Calculated properties

formula	symmetry	case	measured	functional	volume per atom [Å3/atom]
zinc-blende manganese(II) telluride	-	under 3 GPa	MnTe (P63/mmc) at ambient pressure: volume 25.08 Å³/atom (diffraction)	r2SCAN meta-GGA	30.5
orthorhombic CaZn₂NSb	Pmmm	-	-	GGA-PBEsol	17.5
orthorhombic AuIn₄	Ccce	+2% biaxial strain parallel to (010)	-	r2SCAN meta-GGA	25.3
InGa2Al3N6	Cm	-	-	PET-OMat-S (machine-learned potential)	11.8
rock-salt yttrium antimonide	-	-	volume 29.28 Å³/atom (diffraction)	GGA-PBE	29.9
tetragonal La₂ScAlO₆	I4/m	+1% biaxial strain parallel to (001)	-	GGA-PBEsol	12.0
CuInAsCl	I212121	+2.4% biaxial strain in the (001) plane	-	PET-MAD-S 1.6 (machine-learned potential)	24.7
trigonal Mo₂SSe₂Te	P3m1	-	-	PBE+D3(BJ)	20.1
hexagonal BaHfNi₄Al₆	P6/mmm	uniaxial strain ∥ [11̄00]: -2%	-	MACE-MPA-0 (machine-learned potential)	16.1
tetragonal YbZrWO₆	P4mm	-	-	r2SCAN meta-GGA	13.7
orthorhombic Ba₂SrTi₃O₉	Cmmm	-	-	r2SCAN meta-GGA	12.5
orthorhombic germanium diselenide	Fdd2	+0.75% biaxial strain parallel to (001)	-	GGA-PBE	33.9
Li2HfWSe6	R3	-	-	PET-MAD-S 1.6 (machine-learned potential)	21.9
defect chalcopyrite HgAl₂Te₄	-	under 2 GPa	-	optB88-vdW	31.7
beta-Ag2Te	P21/c	-	volume 22.56 Å³/atom (297 K, diffraction)	MACE-MPA-0 (machine-learned potential)	23.5
cubic aluminum nitride	F4̄3m	-	AlN (P63mc): volume 10.43 Å³/atom (diffraction)	PET-OMAD-S+D3(BJ) (machine-learned potential)	10.3
rhombohedral Ga₅BiAl₂O₁₂	R3	-	-	MACE-MPA-0 (machine-learned potential)	10.4
hcp zinc	P6₃/mmc	-	volume 15.21 Å³/atom (diffraction)	LAK	15.2
zinc-blende GaN	F-43m	at 2 GPa	GaN (P63mc) at ambient pressure: volume 11.52 Å³/atom (diffraction)	r2SCAN meta-GGA	11.6
CuSe	P4/nmm	-	CuSe (P63/mmc): volume 19.31 Å³/atom (diffraction)	r2SCAN+D3(BJ)	18.7
monoclinic Ag₃In₃SnSb	Pm	-2.4% biaxial strain parallel to (010)	-	GGA-PBE	24.5
rhombohedral HfNbO₄	R3̄m	uniaxial strain ∥ [0001]: +1.2%	-	r2SCAN meta-GGA	10.5
ScGa2AlN4	P-42m	-	-	PET-OMat-S (machine-learned potential)	12.2
B2 TiRu	-	-	volume 14.42 Å³/atom (diffraction)	r2SCAN meta-GGA	14.5